c-BP, biaxial ε_∥ = -0.75%, (110) plane by DFT (PBEsol) → bulk modulus B 178 GPa; vs experimental value: unstrained BP (cubic, F-43m): bulk modulus 165 GPa
NbWC (space group Pmn2_1, no. 31) by DFT (r2SCAN) → mean atomic volume 13.1 A^3/atom
rhombohedral YOF (space group R-3m), at 5 GPa by SevenNet-0 (machine-learned potential) (remark: without LO-TO splitting) → highest Γ-point phonon frequency 465 cm⁻¹
wurtzite GaN (space group P6_3mc, no. 186), biaxial ε_∥ = -0.75%, (0001) plane by PET-OMAD-S (machine-learned potential) → average κ_L at 300 K 220.7 W/m-K, lattice thermal conductivity κ_⊥ (normal to c) at 300 K 222.8 W/m-K, lattice thermal conductivity κ_L along c at 300 K 216.5 W/m-K, direction-averaged lattice contribution to the thermal conductivity at 300 K with every element isotopically pure 290.5 W/m-K; vs experimental value: GaN (P63mc): thermal conductivity 2 W/(cm K) (single crystal, 1e+18 carriers per cm³, in the basal plane, 298 K, n-type, laser flash), thermal conductivity 2 W/(cm K) (single crystal, 1e+18 carriers per cm³, along c, 298 K, n-type, laser flash); unstrained GaN (wurtzite, P63mc): thermal conductivity 2.2 W/(cm K), or 220 W/(m K) (300 K)
hexagonal NiS, pressure: 5 GPa by DFT (PBEsol) → density of states N(E) averaged over approximately E_F ± 0.2 eV 0.596 states/eV per atom, Fermi-surface average of v_F 3.719 10⁵ m/s, Drude ħω_p (rms average over x, y and z) 4.693 eV, in-plane Drude plasma frequency 4.052 eV, Drude plasma energy ħω_p along the c axis 5.764 eV, ρ_0λ averaged over transport directions 10.58 10⁻¹⁶ Ω m²
zinc-blende BeSe (space group F-43m), at 8 GPa by DFT (PBEsol) (remark: without LO-TO splitting) → highest Γ-point phonon frequency 573 cm⁻¹; vs experimental value: BeSe (F-43m): highest zone-centre phonon 501 cm⁻¹ (film, Raman scattering)
InAl2P3 (space group Imm2, no. 44) by GW (G0W0 from PBEsol) → computed minimum direct band gap 2.313 eV
rock-salt PbSe (space group Fm-3m, no. 225) by DFT (LDA) (remark: without LO-TO splitting) → highest Γ-point phonon frequency 65 cm⁻¹; vs experimental value: zone-centre TO phonon 5.5 meV, or 44.4 cm⁻¹ (rock-salt)
parascandolaite (KMgF3), pressure: 9 GPa by DFT (r2SCAN) → electron effective mass m* 0.51 m₀
Al2BAs3 (space group P3m1) by DFT (PBEsol) → a 3.802 angstrom, c 9.508 angstrom, crystallographic density D_x 4.040 g/cc, nearest-neighbor distance averaged over all atoms 2.267 angstrom, shortest Al nearest-neighbour distance 2.390 angstrom, longest Al–neighbour distance in the first coordination sphere 2.467 angstrom
A15 V3Ir by DFT (r2SCAN) → a 4.761 angstrom, crystallographic density D_x 10.62 g/cc, nearest-neighbor distance averaged over all atoms 2.451 angstrom; vs experimental value: a = 4.788 Å (experimental value quoted from ICSD 104591)
Ca3NSb (space group Pm-3m), -1.6% uniaxial strain along [001] by DFT (PBEsol) → bulk modulus B 65 GPa
CaF2 (space group Fm-3m, no. 225) by GW (G0W0 from PBEsol) → computed E_gap 10.65 eV; vs experimental value: band gap 12.0 eV (298 K)
B2 ScRu, +1% biaxial (001) strain at constant perpendicular cell length by DFT (PBE) → density of states N(E) averaged over approximately E_F ± 0.2 eV 0.972 states/eV per atom, Fermi-surface average of v_F 5.011 10⁵ m/s, strain energy 3.411 meV per atom, average in-plane stress (σ_xx + σ_yy)/2 (tensile > 0) 3.147 GPa
ordered Sn0.5Si0.5C (space group P-4m2, no. 115) by DFT (PBEsol) → polycrystalline shear modulus in the Voigt-Reuss-Hill approximation 122.2 GPa, E_VRH 297.3 GPa, maximum phonon frequency at Γ (simulation cell) 711.4 cm⁻¹, formation energy referenced to the F-43m phases of SiC and SnC 98.81 meV per atom, Voigt-Reuss-Hill Poisson ratio ν_VRH 0.216, longitudinal wave velocity of the polycrystalline aggregate 7.832 km/s
rock-salt RbBr (space group Fm-3m, no. 225), pressure: 4.5 GPa by rSCAN → computed minimum direct band gap 5.400 eV; vs experimental value: RbBr (Fm-3m) at ambient pressure: band gap 7.5 eV (at an uncertain temperature)
Hf2TaNbC4 (space group P4/mmm, no. 123) by DFT (r2SCAN) → mean atomic volume 11.8 A^3/atom
AuGaPAs (space group P3m1, no. 156) by DFT (PBEsol) → bulk modulus B 81 GPa
NaCl-type SrS, uniaxially strained by +2.4% along [111], zero transverse strain by DFT (PBEsol) → computed minimum direct band gap 2.768 eV; vs experimental value: unstrained SrS (NaCl type, Fm-3m): smallest direct gap 4.83 eV (single crystal, 2 K, direct gap at X point)
ordered In0.75Al0.25Sb (space group P-43m, no. 215) by SCAN → computed minimum direct band gap 0.229 eV
Ti2AlC MAX phase (space group P6_3/mmc, no. 194) by DFT (PBEsol) → mean atomic volume 13.6 A^3/atom
ordered Sc0.5In0.5N (space group R3m, no. 160), [11-20] axis strained uniaxially by +1.5% by DFT (PBEsol) → mean atomic volume 14.8 A^3/atom
PbSn2 (space group Fm-3m, no. 225) by DFT (PBE) → mean atomic volume 34.5 A^3/atom
AgAl5 (space group P2/m, no. 10) by DFT (r2SCAN) (remark: without LO-TO splitting) → highest Γ-point phonon frequency 332 cm⁻¹